Simulation summary

crystal & space group & system & theory & remark & result & measured \\
\hline
barium zirconium tin oxide Ba2ZrSnO6 & P4/mmm & - & GGA-PBEsol & - & unit-cell parameter a 4.166 Å; c-axis lattice parameter 8.260 Å; D_calc 6.726 g/cm³; nearest-neighbor distance averaged over all atoms 2.238 Å; mean bond length at the Sn site for 6-fold coordination 2.071 Å & - \\
gallium aluminum tin oxide Ga2Al2SnO8 & C2/m & neutral Al vacancy defect (VAl), 39 atoms per supercell, pure elements as reference & MACE-MPA-0 (machine-learned potential) & - & formation energy 12.44 eV & - \\
Co2Cu2Al & Imm2 & (110) surface, 8.3 Å film & GGA-PBEsol & - & vacuum work function 4.85 eV & - \\
Li2Si & R-3m & In substituting for Si, 1 in 8 & GGA-PBE & - & density of states within about 0.4 eV of the Fermi energy 0.186 states/eV per atom & - \\
(0001) β-Ge3N4 surface & P6_3/m & slab thickness = 6.2 Å & MACE-MPA-0 (machine-learned potential) & - & surface energy per unit area 1.68 J/m² & - \\
zirconium molybdenum carbide Zr3MoC4 & C2/m & - & r²SCAN+rVV10 & - & density of states within about 0.2 eV of the Fermi energy 0.328 states/eV per atom & - \\
willemite-II N4Si3 & I-43d & O substitutional on N (ON), O doping level: 6.25% & GGA-PBEsol & doubtful & M_tot per cell 0.036 Bohr magnetons; largest local magnetic moment (spin contribution) 0.002 Bohr magnetons & - \\
BiO4PS4Ta2 & Cm & two-dimensional crystal, 1-layer-thick film & HSE & doubtful & IP 6.96 eV & - \\
LuInAsCl & - & neutral As-on-In antisite in a sheet, 36-atom cell & WC & doubtful & IP 3.90 eV & - \\
GeSi3 & Amm2 & Al substitutional on Ge (AlGe), +0.75% biaxial strain in the (11-20) plane, 1/8 doping & GGA-PBEsol & - & substitution energy E_sub 0.66 eV & - \\
(110) alpha-BH4K surface & F-43m & slab thickness = 9.4 Å & r²SCAN & doubtful: it includes the strain energy of another functional's geometry & surface energy per unit area 0.25 J/m² & - \\
MoSSe & P6_3mc & two-dimensional crystal, 4-layer-thick film & PBE+D3(BJ) & - & nearest-neighbor distance averaged over all atoms 2.445 Å; distance between the outermost atomic planes 21.90 Å; average spacing between adjacent layers 6.218 Å & - \\
indium aluminum oxide InAlO3 & R32 & neutral Al on the In site (AlIn), 40 atoms per supercell, pure elements as reference & PET-OMAD-S (machine-learned potential) & - & formation energy -3.42 eV & - \\
hafnium zirconium carbide HfZrC2 & P4/mmm & (110) face, slab thickness = 9.4 Å & SCAN & doubtful: it includes the strain energy of another functional's geometry & surface energy per unit area 1.85 J/m² & - \\
Au-Cu-Sn compound AuCuSn2 & Imm2 & (010) face, slab thickness = 16.0 Å & PW91 & - & vacuum work function 4.26 eV & - \\
In2SSe & Cm & two-dimensional crystal, 1-layer-thick film & PBE+D3(BJ) & - & cleavage energy E_cl 0.30 J/m² & - \\
galena (PbS) & Fm-3m & (110) surface, 12.5 Å film & GGA-PBE & doubtful: it includes the strain energy of another functional's geometry & surface energy per unit area 0.30 J/m² & - \\
Ge5Si7 & P3m1 & neutral Ge vacancy defect (VGe) (site 1 of 5), simulation box of 36 atoms & WC & doubtful: the moment doesn't fit the electron count, so bands are partly filled on this k-mesh & M_tot per cell 0.684 Bohr magnetons; largest local magnetic moment (spin contribution) 0.228 Bohr magnetons & - \\
Sn3GeO8 & R-3 & - & rSCAN & - & calculated max. energy gap near E_F 1.519 eV; calculated energy gap between occupied and unoccupied states 1.519 eV & - \\
pyrite-type OsSe2 & - & - & GGA-PBEsol & - & volume per atom 17.5 Å^3/atom & volume 17.52 Å³/atom (diffraction) \\
hafnium zirconium nitride Hf3Zr2N5 & R-3m & neutral N vacancy defect (VN) (next to 6 Zr), 30 atoms per supercell, pure elements as reference & r²SCAN & - & formation energy 3.48 eV & - \\
As3Co4SbTi4 & P-43m & Ta substitutional on Ti (TaTi) (site 1 of 2), 1 in every 8 substituted & r²SCAN & - & substitution energy E_sub 1.67 eV & - \\
α-ClCs & Pm-3m & - & TPSS & doubtful: it includes the strain energy of another functional's geometry & formation enthalpy -1.96 eV/atom & formation enthalpy -443.1 kJ/mol, or -2.296 eV/atom (298.15 K, evaluated thermochemical data) \\
CoAgSi4 & R-3m & (11-20) surface, 5.7 Å film & GGA-PBE & doubtful: it includes the strain energy of another functional's geometry & surface energy per unit area 1.01 J/m² & - \\
lanthanum silver hafnium oxide LaAgHf2O6 & Pmn2_1 & N substitutional on O (NO) (site 3 of 4), 1 in every 24 substituted & r²SCAN+D3(BJ)-ATM & doubtful: it includes the strain energy of another functional's geometry & substitution energy E_sub 5.08 eV & - \\
(0001) 4H-Ge surface & - & 19.7 Å slab, dangling bonds saturated with H & GGA-PBEsol & - & surface energy γ relative to the bulk crystal and gas-phase H2 0.295 J/m² & - \\
molybdenum rhenium telluride Mo3ReTe8 & Pmm2 & - & rVV10 & - & density of states within about 0.4 eV of the Fermi energy 0.256 states/eV per atom & - \\
zinc telluride ZnTe & - & - & GGA-PBE & - & volume per atom 29.5 Å^3/atom & volume 28.22 Å³/atom (diffraction) \\
titanium nickel silicide TiNiSi4 & R-3m & (11-20) face, slab thickness = 3.6 Å & GGA-PBEsol & - & vacuum work function 4.33 eV & - \\
TaWTe4 & P-6m2 & neutral Te vacancy (next to 3 Ta), 24-atom cell, from the pure elements & PET-OMAD-S (machine-learned potential) & doubtful: it includes the strain energy of another functional's geometry & formation energy 2.54 eV & - \\
C4Si3Ta & P3m1 & neutral C vacancy defect (VC) (site 1 of 4), 32 atoms per supercell, pure elements as reference & AM05 & doubtful: it includes the strain energy of another functional's geometry & formation energy 0.53 eV & - \\
(0001) α-Ga2O3 surface & R-3c & slab thickness = 6.7 Å & r²SCAN+rVV10 & doubtful: it includes the strain energy of another functional's geometry & surface energy per unit area 1.41 J/m² & - \\